1. orthorhombic Ni₃CuAl₄ (space group Pmmm, #47): DFT (PBEsol) formation enthalpy -0.57 eV per atom
2. rhombohedral CaReF₆ (space group R-3m, #166): DFT (r2SCAN) (remark: doubtful: two programs disagree under PBEsol) electron effective mass m* 4.84 m0
3. monoclinic TiSSe (space group C2, #5), C2 order: DFT (r2SCAN) energy relative to the I212121 ordering 0.593 meV per atom
4. hexagonal N (nitrogen) (space group P6₃/mmc, #194), +1% biaxial strain in the (0001) plane: HSE06+D3 computed energy gap 9.25 eV [observed: N2 (Pa-3): optical gap = 8.5 eV (film, 6 K, VUV absorption)]